hexagonal Bi5Hf3La [P-62m], at 3 GPa by PBE → lattice constant a 9.486 Å, lattice constant c 4.378 Å, density 8.367 g/cm³, mean distance to the nearest neighbour 2.835 Å, shortest distance from Hf to its first shell of neighbours 2.778 Å, longest distance from Hf to its first shell of neighbours 2.829 Å
monoclinic GeSi [C2/m], +0.75% biaxial strain in the (100) plane by PBE → lattice constant a 13.14 Å, lattice constant b 3.999 Å, lattice constant c 11.30 Å, density 3.741 g/cm³, mean distance to the nearest neighbour 2.407 Å, shortest distance from Si to its first shell of neighbours 2.373 Å
trigonal HgS4Zn3 [P3m1], +0.75% biaxial strain in the (0001) plane by PBE → lattice constant a 3.957 Å, lattice constant c 12.96 Å, density 4.958 g/cm³, mean distance to the nearest neighbour 2.386 Å, shortest distance from Hg to its first shell of neighbours 2.545 Å, longest distance from Hg to its first shell of neighbours 2.553 Å
monoclinic Mg4O8SiSn [P2/m], at 3 GPa by PBE → lattice constant a 5.095 Å, lattice constant b 2.958 Å, lattice constant c 9.356 Å, density 4.387 g/cm³, mean distance to the nearest neighbour 1.945 Å, shortest distance from Mg to its first shell of neighbours 1.971 Å
orthorhombic P4Sr3 [Fdd2] by r2SCAN → lattice constant a 14.33 Å, lattice constant b 17.43 Å, lattice constant c 5.860 Å, density 3.511 g/cm³, mean distance to the nearest neighbour 2.583 Å; vs experiment: a = 14.3, b = 17.372, c = 5.839 Å (diffraction, on the paper's own axes)
orthorhombic Al3InSb4 [Amm2], -1% uniaxial strain along [001] by PBE → lattice constant a 4.491 Å, lattice constant b 8.987 Å, lattice constant c 12.51 Å, density 4.491 g/cm³, mean distance to the nearest neighbour 2.712 Å, shortest distance from Sb to its first shell of neighbours 2.679 Å
trigonal S2Se2TiW [P3m1] by rev-vdW-DF2 → lattice constant a 3.345 Å, lattice constant c 12.15 Å, density 6.401 g/cm³, mean distance to the nearest neighbour 2.462 Å
monoclinic Mo3S6Te2V [Pm], -0.8% uniaxial strain along [100] by r2SCAN+D3(BJ) → lattice constant a 5.902 Å, lattice constant b 3.225 Å, lattice constant c 12.71 Å, density 5.493 g/cm³, mean distance to the nearest neighbour 2.434 Å, shortest distance from S to its first shell of neighbours 2.320 Å
monoclinic Co4NiSi10 [C2/m], -3.6% uniaxial strain along [010] by PBE → lattice constant a 12.67 Å, lattice constant b 3.660 Å, lattice constant c 9.385 Å, density 4.994 g/cm³, mean distance to the nearest neighbour 2.303 Å, shortest distance from Ni to its first shell of neighbours 2.327 Å
trigonal MoSSe3W [P3m1] by rev-vdW-DF2 → lattice constant a 3.268 Å, lattice constant c 12.88 Å, density 7.650 g/cm³, mean distance to the nearest neighbour 2.502 Å, shortest distance from Se to its first shell of neighbours 2.539 Å, longest distance from Se to its first shell of neighbours 2.541 Å
trigonal CdSe2Zn [P3m1], -1% uniaxial strain along [1-100] by PBEsol → lattice constant a 4.102 Å, lattice constant c 6.851 Å, density 5.543 g/cm³, mean distance to the nearest neighbour 2.489 Å, shortest distance from Cd to its first shell of neighbours 2.596 Å, longest distance from Cd to its first shell of neighbours 2.625 Å
trigonal Ga3InN3Sb [P3m1], -1.6% biaxial strain in the (0001) plane by rVV10 → lattice constant a 3.194 Å, lattice constant c 14.68 Å, density 6.247 g/cm³, mean distance to the nearest neighbour 2.099 Å, shortest distance from In to its first shell of neighbours 2.268 Å, longest distance from In to its first shell of neighbours 2.268 Å
tetragonal Co6TaW [P4/mmm], -3.6% uniaxial strain along [110] by PBE → lattice constant a 3.553 Å, lattice constant c 7.346 Å, density 12.87 g/cm³, mean distance to the nearest neighbour 2.463 Å, shortest distance from Ta to its first shell of neighbours 2.463 Å, longest distance from Ta to its first shell of neighbours 2.586 Å
tetragonal Ba2InNbO6 [P4/mmm], -1% biaxial strain in the (001) plane by PBE → lattice constant a 4.128 Å, lattice constant c 8.591 Å, density 6.561 g/cm³, mean distance to the nearest neighbour 2.191 Å, shortest distance from In to its first shell of neighbours 2.064 Å, longest distance from In to its first shell of neighbours 2.347 Å
AgCuAs2S2 [Pmc21], -0.8% uniaxial strain along [100] by PBEsol → lattice constant a 3.796 Å, lattice constant b 5.681 Å, lattice constant c 11.50 Å, density 5.161 g/cm³, mean distance to the nearest neighbour 2.299 Å, shortest distance from Cu to its first shell of neighbours 2.262 Å
orthorhombic O6Si2Ti [C222] by PBEsol → lattice constant a 5.175 Å, lattice constant b 9.455 Å, lattice constant c 5.842 Å, density 2.324 g/cm³, mean distance to the nearest neighbour 1.650 Å, shortest distance from O to its first shell of neighbours 1.627 Å
tetragonal Cu3NiRu [I4mm], -2.4% biaxial strain in the (110) plane by r2SCAN → lattice constant a 2.535 Å, lattice constant c 18.01 Å, density 10.07 g/cm³, mean distance to the nearest neighbour 2.456 Å, shortest distance from Ni to its first shell of neighbours 2.415 Å, longest distance from Ni to its first shell of neighbours 2.535 Å
trigonal Al2Ga2N3P [P3m1] by PBE → lattice constant a 3.319 Å, lattice constant c 11.05 Å, density 4.198 g/cm³, mean distance to the nearest neighbour 1.999 Å
monoclinic Ag3In3SbSn [Pm], -1.2% biaxial strain in the (010) plane by r2SCAN → lattice constant a 5.598 Å, lattice constant b 4.629 Å, lattice constant c 7.350 Å, density 7.921 g/cm³, mean distance to the nearest neighbour 2.821 Å, shortest distance from Sb to its first shell of neighbours 2.800 Å
rhombohedral B4Ga3InO12 [R32] by PBE → lattice constant a 9.521 Å, lattice constant c 7.470 Å, density 4.750 g/cm³, mean distance to the nearest neighbour 1.516 Å, shortest distance from O to its first shell of neighbours 1.370 Å, longest distance from O to its first shell of neighbours 1.391 Å
orthorhombic Co2Fe2Ge2Nd [Pnnm] by PBE → lattice constant a 6.740 Å, lattice constant b 7.808 Å, lattice constant c 4.027 Å
tetragonal AlFeLa2O6 [P4/mmm], at 12 GPa by PBE → lattice constant a 3.760 Å, lattice constant c 7.574 Å, density 7.082 g/cm³, mean distance to the nearest neighbour 2.031 Å
tetragonal F8HoLiMn2 [I422] by PBE+U → lattice constant a 5.273 Å, lattice constant c 10.56 Å
Fe2CoNi [P4/mmm] by PBEsol → lattice constant a 2.868 Å, lattice constant c 5.348 Å, density 8.659 g/cm³, mean distance to the nearest neighbour 2.427 Å
Pb3C2Ge [P3m1] by PBE → lattice constant a 3.986 Å, lattice constant c 10.31 Å, density 8.408 g/cm³, mean distance to the nearest neighbour 2.400 Å, shortest distance from C to its first shell of neighbours 2.295 Å, longest distance from C to its first shell of neighbours 2.412 Å
HfTi3O8 [Cm] by PBEsol → lattice constant a 12.43 Å, lattice constant b 3.798 Å, lattice constant c 6.633 Å, density 4.994 g/cm³, mean distance to the nearest neighbour 1.877 Å, β of the conventional cell 107.1 °
Ga2AlPAs2 [I-4m2], +1% biaxial strain in the (001) plane by PBE → lattice constant a 4.045 Å, lattice constant c 16.82 Å, density 4.190 g/cm³, mean distance to the nearest neighbour 2.449 Å, shortest distance from P to its first shell of neighbours 2.423 Å, longest distance from P to its first shell of neighbours 2.423 Å
AlB2-type B2Hf, -1.5% uniaxial strain along [0001] by PBEsol → lattice constant a 3.136 Å, lattice constant c 3.397 Å, density 11.49 g/cm³, mean distance to the nearest neighbour 2.034 Å, shortest distance from B to its first shell of neighbours 1.810 Å, longest distance from B to its first shell of neighbours 1.810 Å; vs experiment: unstrained B2Hf (P6/mmm): density 11.19 g/cm³; unstrained B2Hf (ZrB2 type, hexagonal, P6/mmm): a = 3.141, c = 3.47 Å (X-ray diffraction)
W4S3Se4Te [P3m1], at 0.5 GPa by r2SCAN+D3(BJ) → lattice constant a 3.269 Å, lattice constant c 25.75 Å, density 8.885 g/cm³, mean distance to the nearest neighbour 2.496 Å, shortest distance from Se to its first shell of neighbours 2.517 Å, longest distance from Se to its first shell of neighbours 2.531 Å
hexagonal HfMo2N3 [P-6m2] by PBE → lattice constant a 2.939 Å, lattice constant c 17.17 Å, density 10.66 g/cm³, mean distance to the nearest neighbour 2.214 Å, shortest distance from Mo to its first shell of neighbours 2.196 Å, longest distance from Mo to its first shell of neighbours 2.207 Å
orthorhombic Pb2SSe [Pmm2] by PBE → lattice constant a 4.314 Å, lattice constant b 6.110 Å, lattice constant c 4.356 Å, density 7.600 g/cm³, mean distance to the nearest neighbour 2.968 Å
WMo2S4Se2 [P3m1], +1.5% uniaxial strain along [1-100] by rev-vdW-DF2 → lattice constant a 3.249 Å, lattice constant c 18.73 Å, density 6.480 g/cm³, mean distance to the nearest neighbour 2.443 Å, shortest distance from W to its first shell of neighbours 2.418 Å, longest distance from W to its first shell of neighbours 2.548 Å